First-principles data

Li2PtN2 in P-3m1; r2SCAN+rVV10 (remark: without LO-TO splitting); top optical phonon 580 cm⁻¹
TiRuTe in F-43m; r2SCAN (remark: without LO-TO splitting); top optical phonon 232 cm⁻¹
SnBrF in #64; r2SCAN+rVV10 (remark: without LO-TO splitting); top optical phonon 404 cm⁻¹
rhombohedral perovskite TiBaO3; LDA (remark: without LO-TO splitting); top optical phonon 511 cm⁻¹ [expt.: highest zone-centre phonon 522 cm⁻¹ (single crystal, Raman scattering)]
ZrCl3 in #12; r2SCAN+rVV10 (remark: without LO-TO splitting); top optical phonon 349 cm⁻¹
Cu3KS2 in #12; r2SCAN (remark: without LO-TO splitting); top optical phonon 328 cm⁻¹
ZnK4P2 in #166; r2SCAN+rVV10 (remark: without LO-TO splitting); top optical phonon 422 cm⁻¹ [expt.: highest zone-centre phonon 415 cm⁻¹ (powder, far-infrared absorption)]
AuRbP in #12; r2SCAN+rVV10 (remark: without LO-TO splitting); top optical phonon 385 cm⁻¹
IrSi3P3 in #8; r2SCAN+rVV10 (remark: without LO-TO splitting); top optical phonon 553 cm⁻¹
BiRb3Br6 in #84; r2SCAN+rVV10 (remark: without LO-TO splitting); top optical phonon 164 cm⁻¹
BiTeCl in #62; r2SCAN+rVV10 (remark: without LO-TO splitting); top optical phonon 203 cm⁻¹
LiNaSO4 in #19; r2SCAN (remark: without LO-TO splitting); top optical phonon 1184 cm⁻¹
BiTlNa2 in #225; r2SCAN (remark: without LO-TO splitting); top optical phonon 153 cm⁻¹
Cd(HCO2)2 in Imm2; r2SCAN (remark: without LO-TO splitting); top optical phonon 3003 cm⁻¹
K2Sr(SO4)2 in R-3m; r2SCAN (remark: without LO-TO splitting); top optical phonon 1149 cm⁻¹
Na5H5B6O14 in P-1; HSE06 (remark: without LO-TO splitting); top optical phonon 3321 cm⁻¹
LuCl3 in #225; r2SCAN+rVV10 (remark: without LO-TO splitting); top optical phonon 277 cm⁻¹
pyrargyrite (Ag3SbS3) in #161; r2SCAN (remark: without LO-TO splitting); top optical phonon 335 cm⁻¹ [expt.: highest zone-centre phonon 322 cm⁻¹ (powder, 77 K, infrared absorption)]
Cs2PdAs2 in Cmcm; r2SCAN+rVV10 (remark: without LO-TO splitting); top optical phonon 290 cm⁻¹
BaBiAuO2 in Cmcm; r2SCAN (remark: without LO-TO splitting); top optical phonon 527 cm⁻¹
KIO3 in #1; r2SCAN (remark: without LO-TO splitting); top optical phonon 803 cm⁻¹
BiAgLu2Te2 in #164; r2SCAN+rVV10 (remark: without LO-TO splitting); top optical phonon 151 cm⁻¹
TlSCN in #57; r2SCAN+rVV10 (remark: without LO-TO splitting); top optical phonon 2047 cm⁻¹
WLi2O4 in #82; r2SCAN (remark: without LO-TO splitting); top optical phonon 941 cm⁻¹
Cd2BaI6 in #13; r2SCAN+rVV10 (remark: without LO-TO splitting); top optical phonon 174 cm⁻¹
NaSbF6 in #148; r2SCAN (remark: without LO-TO splitting); top optical phonon 653 cm⁻¹
Al(CN2)F in Pmmm; HSE06 (remark: without LO-TO splitting); top optical phonon 2216 cm⁻¹
SrB2O4 in R-3; r2SCAN+rVV10 (remark: without LO-TO splitting); top optical phonon 1573 cm⁻¹
Li5KSe3 in #156; r2SCAN+rVV10 (remark: without LO-TO splitting); top optical phonon 429 cm⁻¹
ZnMgSi2O6 in #148; r2SCAN+rVV10 (remark: without LO-TO splitting); top optical phonon 1095 cm⁻¹
double perovskite Ba2ScNbO6 in Fm-3m; r2SCAN (remark: without LO-TO splitting); top optical phonon 794 cm⁻¹
Pb2ZrSn4F16 in C2/c; r2SCAN+rVV10 (remark: without LO-TO splitting); top optical phonon 590 cm⁻¹